Calculated properties

## (001) Sn<sub>2</sub>AgLi<sub>2</sub> surface (I4<sub>1</sub>/amd), film 19.8 angstroms in thickness
PBE+D3(BJ) results
remark: doubtful: it includes the strain energy of another functional's geometry
surface energy γ: 1.3 J m⁻²

## wurtzite CdS
HSE06@PBE results
computed direct gap E<sub>g</sub>,dir: 1.975 eV
experimental value: band gap = 2.5 eV (wurtzite)

## (10-10) V<sub>2</sub>Tl<sub>4</sub>O<sub>7</sub> surface (P-3m1), film 10.5 angstroms in thickness
r2SCAN results
computed direct gap E<sub>g</sub>,dir: 2.947 eV

## CuAuO<sub>4</sub>F<sub>2</sub> (C2), free-standing 2D crystal, layer count 2
PBE+D3(BJ) results
energy of cleavage: 0.3 J m⁻²

## ordered Sn<sub>0.5</sub>Ge<sub>0.5</sub>Bi<sub>2</sub>Se<sub>4</sub>, free-standing 2D crystal
r2SCAN results
remark: doubtful: it includes the strain energy of another functional's geometry
E<sub>f</sub>: -0.3 eV per atom

## SnGe<sub>2</sub> (Imm2)
PBE results
lattice constant a: 4.283 Å
b lattice parameter: 12.85 Å
cell length c: 6.065 Å
crystal density: 5.253 g/cm³
mean NN distance: 2.565 Å
d<sub>min</sub> (non-H atoms only): 2.502 Å

## VInSe<sub>4</sub> (P2/m)
LDA results
net magnetic moment μ: 0.0 μ_B/atom

## ordered ZnTe<sub>0.25</sub>Se<sub>0.75</sub> (R3m), V<sub>Se</sub><sup>×</sup> defect (site 2 of 3), 32-site supercell, all Δμ = 0 relative to the elemental phases
PBEsol results
ΔE<sub>f</sub>: 3.6 eV

## InKS<sub>2</sub> (R-3m), V<sub>K</sub><sup>×</sup> defect, 28-site supercell, all Δμ = 0 relative to the elemental phases
r2SCAN results
remark: doubtful: it includes the strain energy of another functional's geometry
ΔE<sub>f</sub>: 3.6 eV

## CrSiTe3, Ag substituting for Cr in a sheet, 1 in 6
PBEsol results
remark: doubtful: the moment doesn't fit the electron count, so bands are partly filled on this k-mesh
net spin magnetisation per cell: 14.5 Bohr magnetons
maximum site-projected spin moment: 2.997 Bohr magnetons

## (110) ordered Sn<sub>0.5</sub>Ge<sub>0.5</sub>O<sub>2</sub> surface (I4<sub>1</sub>md), film 4.6 angstroms in thickness
HSE06@PBE results
computed electronic band gap: 3.7 eV

## VO<sub>2</sub>(R), (100) slab, film 6.8 angstroms in thickness
PBEsol results
vacuum work function: 5.7 eV
experimental value: VO2 (P21/c): work function = 4.81 eV

## CdCl2 (R-3m), sheet, 5 layers
r²SCAN+D4 results
computed electronic band gap: 4.2 eV
experimental value: bulk CdCl2 (R-3m): band gap = 6.4 eV (single crystal, near-normal-incidence reflectance)

## NiFeMn (I4mm)
MEAM (force field) results
mean atomic volume: 12 Å³/atom

## 6H-CdI<sub>2</sub> (P3m1), free-standing 2D crystal, layer count 2
HSE06 results
computed electronic band gap: 3.3 eV
experimental value: bulk CdI2 (phase not stated): band gap = 3.48 eV

## TiTaSi2 (P-6m2), (010) surface, 7.3 Å film
r2SCAN results
remark: doubtful: it includes the strain energy of another functional's geometry
surface energy γ: 2.0 J m⁻²

## ordered InP<sub>0.5</sub>As<sub>0.5</sub> (Cm)
GFN1-xTB (tight binding) results
mean atomic volume: 27 Å³/atom

## (100) Ni<sub>5</sub>Pt surface (C2/m), film 6.1 angstroms in thickness
MEAM (force field) results
surface energy γ: 1.5 J m⁻²

## ZrNa<sub>4</sub>CO<sub>6</sub> (C2)
LDA results
computed direct gap E<sub>g</sub>,dir: 3.324 eV

## h-RuZrP (P-62m), As<sub>P</sub> defect (next to 3 Ru and 6 Zr), dopant: As, 16.7%
LDA results
mean density of states in a window of roughly ±0.4 eV centred on E<sub>F</sub>: 0.540 states/eV per atom

## AlIn<sub>2</sub>Cu<sub>3</sub>O<sub>6</sub> (C2/m)
PBE results
G<sub>H</sub>: 45.69 GPa
modulus of elasticity (Hill average): 123.4 GPa
ν<sub>H</sub>: 0.350
polycrystalline P-wave velocity: 5.805 km/s
shear sound speed (polycrystalline): 2.785 km/s

## (11-20) CuCo surface (P-6m2), film 3.7 angstroms in thickness
PBE results
remark: doubtful: it includes the strain energy of another functional's geometry
surface energy γ: 2.4 J m⁻²

## TaWCo3Cu (R3m), neutral Co-on-Ta antisite, 24-atom cell
LDA results
remark: doubtful
net spin magnetisation per cell: 2.925 Bohr magnetons

## ordered W<sub>0.25</sub>Mo<sub>0.75</sub> (Cmmm)
PBE results
lattice constant a: 3.168 Å
b lattice parameter: 4.474 Å
cell length c: 8.974 Å
crystal density: 12.31 g/cm³
mean NN distance: 2.741 Å
shortest interatomic distance d<sub>min</sub>: 2.741 Å